HgZnS<sub>2</sub> [Pmc2<sub>1</sub>], Cd at the Hg position (CdHg), x_Cd = 12.5%
functional: hybrid DFT (HSE06)
calculated maximum gap around the Fermi energy: 1.712 eV
calculated HOMO-LUMO gap: 1.712 eV

MoBr<sub>3</sub> [Pmmn], S at the Br position (SBr) (site 1 of 4), substitution level 1/24
functional: rVV10
calculated maximum gap around the Fermi energy: 0.505 eV
calculated HOMO-LUMO gap: 0.505 eV

SnSSe, two-dimensional structure
functional: DFT-PBEsol
calculated maximum gap around the Fermi energy: 1.059 eV
calculated HOMO-LUMO gap: 1.059 eV

CdZn<sub>3</sub>S<sub>2</sub>Se<sub>2</sub> [Amm2]
functional: DD-r2SCANH
calculated maximum gap around the Fermi energy: 2.663 eV
calculated HOMO-LUMO gap: 2.663 eV

NaO<sub>2</sub>Cl [C2/c], Br at the Cl position (BrCl), substitution level 1/6
functional: revM06
calculated maximum gap around the Fermi energy: 6.185 eV
calculated HOMO-LUMO gap: 6.185 eV

Sr2H2BrI [P4mm]
functional: RS-DDH
calculated maximum gap around the Fermi energy: 5.361 eV
calculated HOMO-LUMO gap: 5.361 eV

Cs<sub>2</sub>RbGaF<sub>6</sub> [Fm-3m], Se at the F position (SeF), substitution level 1/18
functional: TPSSh
calculated maximum gap around the Fermi energy: 4.099 eV
calculated HOMO-LUMO gap: 0.000 eV
net spin magnetic moment per cell: 1 μ_B
maximum atom-resolved spin moment: 0.545 μ_B

wolframite-type ScTaO<sub>4</sub> [P2/c]
functional: DFT-PBEsol
calculated maximum gap around the Fermi energy: 4.139 eV
calculated HOMO-LUMO gap: 4.139 eV

Mg<sub>2</sub>HfTi<sub>3</sub>O<sub>10</sub> [Cm]
functional: r2SCAN+D3(BJ)-ATM
calculated maximum gap around the Fermi energy: 3.440 eV
calculated HOMO-LUMO gap: 3.440 eV

Sn<sub>4</sub>TeS<sub>7</sub>, neutral missing Sn atom (VSn) (next to 6 S) in a sheet, supercell of 36 atoms
functional: SCAN+rVV10
calculated maximum gap around the Fermi energy: 0.985 eV
calculated HOMO-LUMO gap: 0.985 eV

B1 CaO, Ir at the Ca position (IrCa), substitution level 1/16
functional: rev-vdW-DF2
remark: doubtful
calculated maximum gap around the Fermi energy: 0.994 eV
measured: undoped CaO (rocksalt, Fm-3m): band gap 6.9 eV

LiAcSbH [P3m1], neutral missing H atom (VH), supercell of 32 atoms
functional: DFT-PBEsol
calculated maximum gap around the Fermi energy: 0.698 eV
calculated HOMO-LUMO gap: 0.000 eV

In3Ga4P6As [Cm], neutral In vacancy (site 3 of 3), 28-atom cell
functional: N12
remark: doubtful: the moment doesn't fit the electron count, so bands are partly filled on this k-mesh
calculated maximum gap around the Fermi energy: 0.832 eV
calculated HOMO-LUMO gap: 0.000 eV

Li2In2STe3 [C2], neutral Te vacancy (site 2 of 2), 32-atom cell
functional: RS-DDH
calculated maximum gap around the Fermi energy: 2.079 eV
calculated HOMO-LUMO gap: 2.079 eV

indium gallium aluminum nitride (InGaAl3N5) [Cm], substitutional O impurity at the N site (next to 2 Al, 1 Ga and 1 In), 1 of 15 replaced
functional: BLYP
calculated maximum gap around the Fermi energy: 1.560 eV
calculated HOMO-LUMO gap: 0.000 eV

CsCuBr<sub>3</sub> [C222<sub>1</sub>]
functional: SOGGA
remark: doubtful: a missing or small moment may come from starting with too little spin, or none
calculated maximum gap around the Fermi energy: 2.556 eV
calculated HOMO-LUMO gap: 0.317 eV
measured: band gap 1.8 eV (orthorhombic, face-sharing octahedral dimers, powder, 300 K, diffuse reflectance UV-Vis)

SrCaMo<sub>2</sub>O<sub>8</sub> [I-4m2]
functional: PBE0
calculated maximum gap around the Fermi energy: 6.129 eV
calculated HOMO-LUMO gap: 6.129 eV

Pb<sub>8</sub>SSe<sub>7</sub> [Pmmm], neutral S self-interstitial (S<sub>i</sub>), supercell of 32 atoms
functional: LC-ωPBE
calculated maximum gap around the Fermi energy: 5.316 eV
calculated HOMO-LUMO gap: 5.316 eV

Mn<sub>2</sub>CoO<sub>6</sub>, neutral missing O atom (VO) (next to 1 Co and 2 Mn) in a sheet, supercell of 27 atoms
functional: HISS
remark: not the ground state; doubtful: the cell's symmetry or starting geometry may have kept it from a lower structure
calculated maximum gap around the Fermi energy: 2.758 eV
calculated HOMO-LUMO gap: 2.758 eV

SrZrO<sub>3</sub> [Pnma], Se at the O position (SeO) (site 2 of 2), substitution level 1/24
functional: hybrid DFT (HSE06)
calculated maximum gap around the Fermi energy: 4.229 eV
calculated HOMO-LUMO gap: 4.229 eV

tetradymite (Bi<sub>2</sub>Te<sub>2</sub>S) [R-3m], Se at the Te position (SeTe), substitution level 1/14
functional: r2SCAN+rVV10
calculated maximum gap around the Fermi energy: 0.575 eV
calculated HOMO-LUMO gap: 0.575 eV
measured: undoped Bi2Te2S (R-3m): band gap 0.22 eV (polycrystal, from the Seebeck coefficient against temperature)

CdZn<sub>3</sub>Si<sub>2</sub>O<sub>8</sub> [Imm2], Ge at the Si position (GeSi), substitution level 1/4
functional: hybrid DFT (HSE06)
calculated maximum gap around the Fermi energy: 3.269 eV
calculated HOMO-LUMO gap: 3.269 eV

Ga<sub>4</sub>Al<sub>3</sub>Sb<sub>7</sub> [R3]
functional: SCAN+rVV10
calculated maximum gap around the Fermi energy: 0.728 eV
calculated HOMO-LUMO gap: 0.728 eV

Rb<sub>2</sub>GeAs<sub>2</sub> [Ibam], neutral missing Rb atom (VRb), supercell of 30 atoms
functional: AM05
calculated maximum gap around the Fermi energy: 0.911 eV
calculated HOMO-LUMO gap: 0.000 eV